orthorhombic Ag2SO4 / revPBE / volume 17.4 Å³ per atom [observed: volume 13.40 Å³/atom (diffraction)]
terbium iron garnet (Tb3Fe5O12) / optB86b-vdW / volume 11.8 Å³ per atom [observed: volume 12.02 Å³/atom (diffraction)]
spinel CdFe2O4 / revPBE / volume 12.4 Å³ per atom
cubic Laves phase NdIr2 / LDA / volume 17.9 Å³ per atom [observed: volume 18.33 Å³/atom (diffraction)]
Pd2In3 (space group P-3m1) / PBE / volume 20.7 Å³ per atom
RTP (RbTiO(PO4)) / vdW-DF3-opt2 / volume 14.0 Å³ per atom [observed: volume 13.91 Å³/atom (293 K, diffraction)]
Ag2 K1 S4 Sb1 (space group I-42m, tetragonal) / revPBE / volume 28.0 Å³ per atom [observed: volume 25.01 Å³/atom (diffraction)]
tetragonal Zn3P2 / rev-vdW-DF2 / volume 18.6 Å³ per atom [observed: volume 18.59 Å³/atom (diffraction)]